First-principles data

InAlSe2 (indium aluminum selenide) in I-42d
functional: HSE06
cell volume per atom: 28.2 Å^3/atom

Zr3Se5Te in R3, -3% biaxial strain in the (0001) plane
functional: TM
average DOS within approximately ±0.2 eV of the Fermi level: 0.110 states/eV per atom

CrRu2 in C2/m
functional: rMGGAC
calculated VBM–CBM gap: 0.00 eV

O2 Rb5 Rh1 S1 in P4/mmm
functional: PBEsol
cell volume per atom: 30.8 Å^3/atom

NiMo5Ir2 intermetallic in P-4m2, at the lattice parameters of TiMo5Ir2
functional: LDA
average DOS within approximately ±0.2 eV of the Fermi level: 1.067 states/eV per atom

Na1 O12 Sb1 V4 in P-1, +3% (001) biaxial strain, out-of-plane dimension fixed
functional: r2SCAN
calculated Eg^dir: 1.740 eV

C24H18NPS in P-1
functional: RS-DDH
calculated Eg^dir: 4.934 eV

YAuZn4 intermetallic in F-43m
functional: r2SCAN+rVV10
average DOS within approximately ±0.2 eV of the Fermi level: 0.490 states/eV per atom

Pt5Al7 intermetallic in Amm2
functional: PBEsol
calculated VBM–CBM gap: 0.00 eV

La2WO6 in C2/m
functional: HSE06
calculated VBM–CBM gap: 3.09 eV

Cs2AuCuTe2 (cesium gold copper telluride) in C2/m
functional: PBEsol
cell volume per atom: 41.9 Å^3/atom

C4H9AsO4S in Pc
functional: HSE06+D3
calculated VBM–CBM gap: 5.32 eV

Co5In2Ni intermetallic in R3m, -1% equibiaxial strain in (10-10)
functional: PBEsol
average DOS within approximately ±0.2 eV of the Fermi level: 1.074 states/eV per atom
spin polarization around the Fermi energy: -64.22 %
maximum site-projected spin moment: 1.864 Bohr magnetons
E_strained − E_unstrained: 1.761 meV/atom
average in-plane stress (tensile positive): -2.122 GPa

Pt2Au3 intermetallic in R-3m, at a pressure of 4 GPa
functional: PBEsol
cell volume per atom: 15.8 Å^3/atom

Ge2 Hf1 N8 Si3 in Pm
functional: MACE-MPA-0 (machine-learned potential)
ΔHf: -0.81 eV per atom

Ge1 Sc2 Se4, two-dimensional (2D) nanosheet
functional: rev-vdW-DF2
remark: doubtful
ionisation energy: 5.31 eV

Cd3PbSeTe3 in P3m1, on the lattice of Cd3HgSeTe3
functional: LDA
calculated VBM–CBM gap: 0.41 eV

C4H9NO4Se in Pc
functional: r2SCAN+D4
ΔHf: -0.61 eV per atom

Ge1 Si2 Sn1 in Pmm2, +4.5% (001) biaxial strain, out-of-plane dimension fixed
functional: PBEsol
frequency of the lowest Γ-point optical mode (negative values denote imaginary frequencies): 83.61 1/cm

VMoCo8 intermetallic in P4/m
functional: AM05
remark: doubtful
average DOS within approximately ±0.2 eV of the Fermi level: 1.450 states/eV per atom
spin polarization around the Fermi energy: -35.15 %
maximum site-projected spin moment: 1.258 Bohr magnetons

WNi5Al4 intermetallic in P4/mmm, +3% equibiaxial strain in (001)
functional: HSE06
remark: doubtful
E_strained − E_unstrained: 10.76 meV/atom

KAgO2 (potassium silver oxide) in Pmmm
functional: MGGAC
calculated Eg^dir: 1.708 eV

Xe in Im-3m
functional: GW (G₀W₀@LDA)
calculated Eg^dir: 9.436 eV
measured: Xe (Fm-3m): optical gap = 8.36 eV (n=1 exciton in VUV absorption)

Ba5 O1 Sb2 Se1 in P4/mmm
functional: MACE-MPA-0 (machine-learned potential)
bulk modulus K: 32 GPa

FeCoPd4 intermetallic in P2_1/m
functional: HSE06
magnetization M: 1.11 Bohr magnetons per atom

Co2PtNi3 intermetallic in R-3m
functional: MS-PBEl
remark: doubtful: it includes the strain energy of another functional's geometry
ΔHf: -0.07 eV per atom

Sc4SbTe3 in P2/c
functional: MACE-MPA-0 (machine-learned potential)
cell volume per atom: 25.8 Å^3/atom

Pd2CoSn in F-43m
functional: PBEsol+DMFT
largest local d moment surviving at long times in the paramagnet: 1.446 Bohr magnetons
instantaneous d-shell moment (maximum over sites): 1.782 Bohr magnetons
quasiparticle mass renormalisation: 5.446

Hg4ZnSe4Te in Imm2, +1% biaxial strain in the (001) plane
functional: GAM
E_strained − E_unstrained: 0.601 meV/atom
average in-plane stress (tensile positive): 0.368 GPa

CoV intermetallic in Pm-3m, +0.5% [110] uniaxial strain
functional: OFR2
magnetization M: 0.97 Bohr magnetons per atom

HfNbCoSi2 (hafnium niobium cobalt silicide) in C2/m, +1.5% equibiaxial strain in (010)
functional: PET-OMat-S (machine-learned potential)
cell volume per atom: 15.2 Å^3/atom

NiCl2 (nickel chloride) in P2_1/c, at the lattice parameters of PdCl2
functional: HSE06
calculated Eg^dir: 2.907 eV
measured: unstrained NiCl2 (R-3m): band gap = 4.7 eV